DFT results

When a (100) slab of ordered MoAs₀.₅P₀.₅ (#31) (slab thickness = 8.2 Å) is calculated with WC (remark: doubtful: it includes the strain energy of another functional's geometry), the surface energy per unit area is 2.10 J/m^2.

We ran DFT (PBE) on the (100) surface of gamma-TiCu (P4/nmm) (4.6 Å film) (remark: doubtful: it includes the strain energy of another functional's geometry) and found that its surface energy per unit area is 1.98 J/m^2.

We ran PBEsol+D3 on a (010) slab of In₄GaAs₂Sb₃ (#8) (slab thickness = 6.7 Å) and found that its electron affinity χ is 4.37 eV.

We ran DFT (PBEsol) on a (111) slab of YSn₃ (#221) (slab thickness = 8.0 Å) and found that its work function φ is 4.03 eV.

We ran DFT (PBE) on a nanosheet of ordered W₀.₅Mo₀.₅Se₂ and found that its electron affinity χ is 3.59 eV.

We ran r2SCAN+rVV10 on a Hg substitutional on Ga in Li₂IrGa (#216) (1 in every 8 substituted) and found that its electronic density of states near the Fermi level (within about 0.4 eV) is 0.274 states/eV per atom.

We ran DFT (PBE) on a Ga substitutional on Si (site 3 of 3) in Si₅CGe₄ (#119) (x_Ga = 10%) and found that its unit-cell parameter a is 3.755 Å, its c lattice constant is 27.37 Å, its ⟨d_NN⟩ (dopant site, 4-fold coordination) is 2.428 Å and its ΔV/V (per-atom volumes) is 0.636 %.

We ran DFT (PBE) on a (010) slab of baddeleyite (ZrO₂) (slab thickness = 13.1 Å) and found that its surface energy per unit area is 2.19 J/m^2. Measurements on ZrO2 (monoclinic, P21/c) find a mean surface energy of 2.9 J/m² (surface enthalpy, hydrated surface, averaged over facets, calorimetry on nanoparticles).

When a neutral Nb vacancy in TaNbCN (#156) (36-atom simulation cell) is calculated with DFT (PBEsol), the average outward relaxation of the first-neighbor shell around the defect is 0.124 Å and the maximum atomic displacement in the host lattice is 0.164 Å.

We ran DFT (PBEsol) on Al₄PAs₂Sb (#156) and found that its calculated widest gap in the density of states around E_F is 0.435 eV and its calculated HOMO-LUMO gap is 0.435 eV.

When a (101̄1) slab of In₄Te₃ (#166) (slab thickness = 7.4 Å) is calculated with r2SCAN meta-GGA, the work function φ is 4.20 eV.

When a neutral H interstitial in tetragonal YOCl (P4/nmm) (24-atom cell) is calculated with DFT (PBE), the maximum atomic displacement in the host lattice is 0.281 Å.

We ran DFT (PBE) on a (100) slab of MnP (#62) (slab thickness = 10.4 Å) (remark: doubtful) and found that its calculated VBM–CBM gap is 0.00 eV. When bulk MnP (Pnma) is measured, the band gap is 0 eV (a metal, no gap).

When a (100) slab of α-PbO2-type GeO₂ (slab thickness = 8.6 Å) is calculated with DFT (PBEsol), the electron affinity χ is 6.65 eV.

When Ti2CN (R-3m) is calculated with DFT (PBE), the electronic density of states near the Fermi level (within about 0.4 eV) is 0.314 states/eV per atom.

When AlIn₂GaAs₄ (#111) is calculated with PET-OMat-S+D3(BJ) (machine-learned potential), the atomic volume is 25.6 Å³ per atom.

When a neutral Ge vacancy (site 3 of 3) in ordered Ge₁.₅Si₁.₅N₄ (#6) (28-atom simulation cell) is calculated with RPBE, the total spin magnetic moment of the cell is 4 μ_B and the largest local spin magnetic moment μ_spin is 0.349 μ_B.

When the neutral N interstitial in Ni₂B (#140) (supercell size: 24 atoms, chemical potential limit: Ni-rich) is calculated with PET-OMat-S (machine-learned potential), the formation energy is 1.93 eV.

We ran DFT (PBEsol) on a (112̄0) slab of AuInSe₂ (#160) (slab thickness = 6.5 Å) and found that its electron affinity χ is 4.60 eV.

When HfSn3O8 (Cmmm) is calculated with HSE06@PBE, the calculated smallest direct gap is 3.316 eV.

When a neutral Se vacancy in a sheet of ZrSSe (36-atom simulation cell) is calculated with r2SCAN meta-GGA (remark: doubtful: the moment doesn't fit the electron count, so bands are partly filled on this k-mesh), the total spin magnetic moment of the cell is 0.501 μ_B and the largest local spin magnetic moment μ_spin is 0.046 μ_B.

We ran DFT (PBEsol) on a neutral O vacancy in cristobalite-type BAsO₄ (#82) (30-atom simulation cell) and found that its maximum atomic displacement in the host lattice is 0.431 Å.

We ran r2SCAN meta-GGA on a (110) slab of L10 PdNi (slab thickness = 5.6 Å) and found that its calculated VBM–CBM gap is 0.00 eV.

When a (100) slab of Mn₂Sb (#129) (slab thickness = 3.9 Å) is calculated with DFT (PBE) (remark: not the ground state), the work function φ is 3.94 eV.